Crystal & Space group & Case & observed & Functional & Volume [Å³ per atom] \\
\hline
AlAgPdHf & No. 215 & - & - & MACE-MPA-0 (machine-learned potential) & 17.3 \\
TiAg3 & Fm-3m & - & - & MACE-MPA-0 (machine-learned potential) & 17.8 \\
15R-ZnS & R3m & - & volume 19.85 Å³/atom (15-layer polytype, diffraction) & DFT (r2SCAN) & 19.6 \\
Cu$_4$TaHf$_3$ & No. 123 & - & - & DFT (r2SCAN) & 16.1 \\
YLa$_2$O$_2$ & No. 139 & +1.2% axial strain in the [100] direction & - & DFT (r2SCAN) & 29.6 \\
C$_6$H$_{14}$Cl$_4$CoN$_2$ & No. 14 & - & volume 10.79 Å³/atom (120 K, diffraction) & rVV10 & 10.5 \\
Cr$_4$W$_4$Ta & No. 139 & pressure: 6 GPa & - & r2SCAN+rVV10 & 13.8 \\
AlMnNb & No. 194 & NM calculation & - & HISS & 14.5 \\
Ba$_2$Mg$_2$PBiO & No. 8 & - & - & DFT (PBEsol) & 25.5 \\
GeSn8C & R3m & at 0.5 GPa & - & PET-OMat-S (machine-learned potential) & 30.9 \\
Ni$_5$Co$_7$ & No. 25 & +1% axial strain in the [001] direction & - & MACE-MPA-0 (machine-learned potential) & 11.0 \\
Al$_4$CuRh$_2$ & No. 139 & - & - & DFT (r2SCAN) & 14.2 \\